First-principles data

ScTaAg2Ga2 [Pmc21] by MACE-MPA-0 (machine-learned potential) → bulk modulus B0 118 GPa
wurtzite AlP, +1.12% shear strain between [11-20] and [0001] by HSE06 → computed VBM–CBM gap 2.74 eV [experiment: unstrained AlP (zincblende, F-43m): band gap = 2.4 eV (indirect)]
NaFeMnO4 [Imma] by PBE+U → average volume per atom 11.6 Å3/atom
Co2NCl [P3m1, trigonal], on the lattice of Co2NBr by PBEsol (remark: doubtful) → electronic DOS in a window of about ±0.2 eV centered on the Fermi energy 1.089 states/eV per atom, average vF 1.306 10⁵ m/s, spin polarisation in the vicinity of the Fermi level -25.86 %, largest on-site spin moment 1.714 μ_B
MgCuW2O8 [P2, monoclinic] by PBE → ΔHf -1.99 eV atom⁻¹
MgZnGe2O6 [R3, rhombohedral], on the lattice of MgZnSn2O6 by SevenNet-0 (machine-learned potential) → c44 24.77 GPa, VRH Poisson's ratio 0.246, polycrystalline longitudinal sound velocity 4.932 km s⁻¹, vt (polycrystal) 2.864 km s⁻¹, Debye temperature (elastic) 415.3 K
SnCdO2 [P4mm] by r2SCAN+rVV10 → ρ_calc 6.589 g/cm^3, mean nearest-neighbor separation 2.178 Å, cell parameter a 3.872 Å, cell parameter along the c axis 4.423 Å, mean distance d_avg of the 4 nearest atoms from the Cd site 2.221 Å
Ba2ZrTiO6 [P4/mmm], at 8 GPa by rigid-ion Morse (force field) → average volume per atom 13.2 Å3/atom
PtSb [F-43m] by PBEsol → average volume per atom 26.0 Å3/atom [experiment: PtSb (P63/mmc): volume = 20.20 Å³/atom (diffraction)]
Pb5S4Te [I-4m2] by PBEsol → computed VBM–CBM gap 0.38 eV
W2In2GaC [Amm2, orthorhombic] by MACE-MPA-0 (machine-learned potential) (remark: without LO-TO splitting) → ω_max(Γ) 399 cm-1
GdPtSn2 [P4/mmm, tetragonal] by PBEsol (remark: doubtful) → average vF 5.654 10⁵ m/s